DFT results

Measurements on unstrained Ag3Sb (Pmm2) find a volume of 18.69 Å³/atom (diffraction). With DFT-PBEsol, we obtain for dyscrasite (Ag₃Sb) (No. 25) (+1.6% uniaxial strain along [100]) a volume per atom of 19 A^3/atom.